Formula	Space group	System	Method	Calculated Eg [eV]	measured
Sc2SnGeSb2Te8	Pm	-	GW (G₀W₀@r²SCAN)	0.65	-
TaMoN	R3m	(112̄0) slab, 7.4 Å film	r²SCAN+SOC	0.00	-
Ba₆PtAs₂	C2/m	(010) slab, 9.2 Å film	hybrid DFT (HSE06)	0.00	-
ScMn₂Al₄	I4/mmm	-	PBEsol+DMFT	0.00	-
YGa₆	P4/nbm	(101) slab, 11.6 Å film	DFT (r2SCAN)	0.00	-
MnCoPt₂Pd₂Ni₁₀	I4/mmm	-	DFT (r2SCAN)	0.00	-
MgZn3Bi2Sb2N8	P1	-	B3LYP	2.08	-
RuAl2	I4/mmm	(101) surface, 11.7 Å film	DFT-PBEsol	0.00	bulk RuAl2 (Fddd): band gap = 0.3 eV (polycrystal, 95% dense, Arrhenius fit of resistivity above 500 K)
B2 YAl	-	(110) slab, 10.1 Å film	HSEsol	0.00	-
V₁₀Mn	C2/m	(001) slab, 9.7 Å film	hybrid DFT (HSE06)	0.00	-
Ag2TeSeS	Cm	-	DFT-PBEsol	0.00	-
Zn₂OS	I4̄2d	(110) slab, 3.5 Å film	HSE12	4.43	ZnO0.5S0.5 (alloy): band gap = 2.6 eV (films by pulsed laser deposition and ALD)